formula; space group; theory; ΔE_f [eV/atom]; observed
indium tin bismuth oxide In32Sn2Bi30O; Pm, monoclinic; r2SCAN+rVV10; -0.05; -
Y-Au compound YAu3; I4/mmm, tetragonal; DFT (r2SCAN); -0.71; -
gadolinium boride Gd2B5; P21/c, monoclinic; DFT (r2SCAN); -0.62; -
Sr16Bi8AuSc7O48; P-1, triclinic; r2SCANh; -2.53; -
Zr2Ru5Ga2; Cmcm; DFT (r2SCAN); -0.47; -
lithium zinc tin sulfide Li2Zn3Sn2S8; P-4, tetragonal; DFT (r2SCAN); -0.90; -
iron gallium selenide Fe3GaSe2; P63/mmc, hexagonal; DFT (r2SCAN); -0.21; -
FrBO2; Pnma, orthorhombic; r2SCAN+rVV10; -2.38; -
iron tin antimonide Fe6SnSb; P-6m2, hexagonal; DFT (r2SCAN); 0.07; -
Na3Li2Cu5O6F2; P21/m, monoclinic; DFT (r2SCAN); -1.50; -
CsZn4Ga5Te3Se3S6; P1, triclinic; r2SCAN+rVV10; -0.83; -
Rh-Nb-Sn compound Rh2NbSn; I4/mmm, tetragonal; DFT (r2SCAN); -0.50; -
PdS2; P21/c; r2SCAN+rVV10; -0.34; PdS2 (Pbca): formation enthalpy = -78 kJ/mol (give or take 0.044, at 298 K)
W-Co-Ir compound WCoIr2; Cmcm, orthorhombic; DFT (r2SCAN); -0.25; -
Ga8SbAs7; Pmn21, orthorhombic; DFT (r2SCAN); -0.40; -
magnesium thorium nitride Mg4ThN4; P2/c, monoclinic; DFT (r2SCAN); -0.89; -
Ti6AlC4; Cmcm; DFT (r2SCAN); -0.84; -
tin tungsten oxide SnWO4; C2/c, monoclinic; hybrid DFT (HSE06); -1.78; SnWO4 (phase not stated): formation enthalpy = -1163 kJ/mol (298 K)
KWO3F; P21/m; DFT (r2SCAN); -2.55; -
Zn2SbN3; Cc, monoclinic; r2SCAN+rVV10; -0.02; -
ytterbium zirconium nitride Yb4ZrN4; R-3m, rhombohedral; DFT (r2SCAN); -1.60; -
FeTi5Sn2O16; Pmmm; r2SCAN+U; -2.67; -
Al2Ge3O9; P-1; DFT (r2SCAN); -2.32; -
AuIn2S3Cl; R-3m, rhombohedral; r2SCAN+rVV10; -0.72; -